HSE06+D3(BJ) predicts that RuOCl2 [Immm, #71] (under 4 GPa) has a calculated energy band gap of 0.00 eV. PET-OMat-S (machine-learned potential) predicts that MgNbFe2 [Fm-3m] (remark: doubtful: the cell is unstable against strain in DFT) has an isotropic shear modulus μ (Hill approximation) of 67.91 GPa, a VRH-averaged elastic modulus E of 174.5 GPa, a C11 of 222.0 GPa, a C12 of 92.04 GPa, a C44 of 69.93 GPa and a νH of 0.285. PBEsol+DMFT predicts that Ti2NiAl3 [R-3m] has a calculated energy band gap of 0.00 eV. DFT (PBEsol) predicts that Hf5C4O [Immm, #71] has a volume per atom of 12.1 A^3/atom. r2SCAN+rVV10 gives intermetallic Ag4IrNiAl6 [P4mm, #99] a calculated energy band gap of 0.00 eV. PBE0 predicts that Li3NbS2Se2 [Cc] (Cc order with 53% unlike pairs) (remark: doubtful: it includes the strain energy of another functional's geometry) has a configurational energy (Cmm2 ordering taken as zero) of 0.971 meV per atom. DFT (PBEsol) gives magnesium mercury cadmium sulfide (MgHgCdS3) [P3m1, #156] (remark: without LO-TO splitting) a maximum zone-center phonon frequency (no LO-TO splitting) of 375 1/cm. mBJ gives Ba3As2S8 [P-3m1, #164] (ε_biax = -0.75% in the (0001) plane) an optical absorption threshold at 10 per micron of 3.702 eV, a 589 nm reflectivity of 16.38 %, a refractive index n (λ = 589 nm) of 2.360, an extinction coefficient at 589 nm of 0.000, a refractive index n (λ = 193 nm) of 2.707 and an extinction coefficient at 193 nm of 1.706. DFT (r2SCAN) predicts that Mn3As [Cmcm] (remark: not the ground state) has a magnetic moment per atom of 2.84 μB/atom. LDA+SOC gives Ni3AuAl2 [P6/mmm] (on the lattice of Ni3AuIn2) (remark: doubtful) a magnetic moment per atom of 0.00 μB/atom. DFT (PBEsol) predicts that Sr2MnNbO6 [Fm-3m] (started as I4/mmm) has a magnetic moment per atom of 0.20 μB/atom. HSE06+D3(BJ) gives C2H6Cd [P21/c, #14] (remark: without LO-TO splitting) a maximum zone-center phonon frequency (no LO-TO splitting) of 3148 1/cm. PET-OMat-S (machine-learned potential) predicts that intermetallic CoPdNi4 [C2/m, #12] has a volume per atom of 11.6 A^3/atom. DFT (r2SCAN) predicts that intermetallic Ir2PtMn [Pmmm, #47] (at the lattice parameters of Co2PtMn) has an electronic density of states near the Fermi level (within about 0.4 eV) of 1.038 states/eV per atom. DFT (PBEsol) gives intermetallic FeRh4AuGa2 [P4/mmm, #123] ((001) biaxial strain, ε∥ = +3%, ε⊥ = 0) an electronic density of states near the Fermi level (within about 0.2 eV) of 0.702 states/eV per atom, a degree of spin polarisation around EF of -13.76 %, a maximum atom-resolved spin moment of 3.153 Bohr magnetons, a magnetocrystalline anisotropy energy (positive for an easy axis) of 0.074 meV per atom, a magnetocrystalline anisotropy energy density (positive for an easy axis) of 0.803 MJ/m³ and an orbital magnetic moment of the most magnetic element of 0.067 Bohr magnetons. DFT (r2SCAN) gives intermetallic Ti2CoAl5 [C2/m, #12] a ΔEf of -0.23 eV per atom. r2SCAN+D3(BJ) predicts that C4H6N4O3Se2 [P-1, #2] has a calculated energy band gap of 3.41 eV. DFT (r2SCAN) predicts that intermetallic Ba2Mg4CoPt [Amm2, #38] (ordering with Amm2 symmetry, 44% of pairs unlike) has an electronic density of states near the Fermi level (within about 0.4 eV) of 0.575 states/eV per atom, a degree of spin polarisation around EF of -6.51 %, a maximum atom-resolved spin moment of 1.799 Bohr magnetons and a total energy minus that of the Amm2 configuration in which 67% of pairs are unlike of 4.656 meV per atom. hybrid DFT (HSE06) gives KYIn2I6 [R3] a ΔEf of -1.25 eV per atom. SevenNet-l3i5 (machine-learned potential) predicts that Ba2TiNbO6 [P4/mmm] has a volume per atom of 13.8 A^3/atom. hybrid DFT (HSE06) predicts that Hf2Zr2C2SeS [P-6m2] (P-6m2 order with 37% unlike pairs) has an electronic density of states near the Fermi level (within about 0.4 eV) of 0.167 states/eV per atom. HSE06+D3 gives C4H20Cl6Ir2O6 [P-1] (+1.5% uniaxial strain along [100]) a calculated lowest direct bandgap of 3.789 eV, a strain energy Es of 0.134 meV per atom and a uniaxial tensile stress (negative in compression) of 0.289 GPa. r2SCAN+D3(BJ) gives C7H6ClNO2 [P-1, #2] (remark: doubtful) a harmonic average of the effective mass of holes over crystal directions of 4.500 m_0. DFT (PBEsol) gives intermetallic Co6PtPd [P4/mmm, #123] a volume per atom of 11.6 A^3/atom. DFT (r2SCAN) gives intermetallic V6MnCo [Cmmm, #65] (ε_biax = +1.5% in the (010) plane) a maximum first-shell Co–neighbour separation r_max of 2.553 Å and a relative change in the (010) interplanar spacing of -0.940 %. r2SCAN+rVV10 predicts that Pd2S3 [R-3m] has a bulk modulus K of 79 GPa. evGW@r2SCAN predicts that Cd3Hg2Te5 [Imm2] has a calculated lowest direct bandgap of 0.781 eV. DFT-LDA predicts that chalcopyrite AgAlSe2 has a harmonic average of the effective mass of holes over crystal directions of 0.309 m_0. DFT (r2SCAN) predicts that mercury lithium strontium phosphide (Hg2Li2SrP2) [R-3m, #166] has a volume per atom of 21.0 A^3/atom. DFT (r2SCAN) predicts that EuHCl [P4/nmm, #129] (+0.5% [110] uniaxial strain) has a maximum atom-resolved spin moment of 6.805 Bohr magnetons, a strain energy Es of 0.106 meV per atom and a uniaxial tensile stress (negative in compression) of 0.364 GPa. DFT (PBEsol) gives strontium barium titanium oxide (SrBa3Ti4O12) [Amm2, #38] a volume per atom of 12.5 A^3/atom. DFT (r2SCAN) gives calcium tin oxide (Ca2SnO4) [Pbam, #55] (ε_biax = +1% in the (100) plane) a volume per atom of 13.3 A^3/atom. Measurements on unstrained Ca2SnO4 (Pbam) find a volume of 13.02 Å³/atom (diffraction).